DFT results

When PdTb2BaO5 (P4/mbm, tetragonal) is calculated with GW (G0W0@r²SCAN) (remark: 4f levels left out), the calculated band gap is 4.13 eV.

We ran r²SCAN+rVV10 on a (100) slab of Ba5Si8O21 (C2/c, monoclinic) and found that its adsorption energy of H2O by the try's functional is -1.45 eV.

When a (0001) slab of Zn15Mn (P-6m2, hexagonal) is calculated with RPBE (remark: relaxed again to a volume 9% larger than its try's), the adsorption energy of H by RPBE is 0.36 eV, the adsorption energy of OH by RPBE is 0.03 eV and the adsorption energy of H less that of OH by RPBE is 0.33 eV.

When GaSe (P-6m2) is calculated with r²SCAN+rVV10, the formation energy is -0.68 eV/atom. Experiment gives it a formation enthalpy of -159 kJ/mol, or -0.824 eV/atom (298 K).

When CuMg2 (Fddd, orthorhombic) is calculated with DFT-r2SCAN, the shear modulus is 34 GPa and the Young's modulus is 85 GPa.

We ran r²SCAN+rVV10 on ScTe4 (P4/mcc) and found that its bulk modulus is 30 GPa.

When BaMn3O6 (Pnma) is calculated with DFT-r2SCAN, the largest atomic moment is 3.16 μB, the magnetisation is 0.00 T and the lead of parallel spins over the best other order is -58 meV per magnetic atom.

We ran DFT-r2SCAN on V_Fe^{0} in FeSbTe (P21/c, monoclinic) and found that its change of the net moment by a vacancy is 1.53 μB.

When IrCo2Sc5 (I4/mcm, tetragonal) is calculated with DFT-r2SCAN, the formation energy is -0.43 eV/atom.

We ran DFT-PBEsol on the (211) surface of La4As3 (I-43d) and found that its surface energy is 0.99 J/m2.

When a (100) slab of VPbKO4 (Pnma, orthorhombic) is calculated with DFT-PBEsol, the surface energy is 0.29 J/m2.

We ran the study of a defect (r²SCAN, against HSE06's band edges) on interstitial S in MgAl2GeN4 (I-42m) and found that its defect's formation energy in mid-gap, under the growth that favours it is 8.11 eV and its interstitial's formation energy in mid-gap, from its element is 5.63 eV.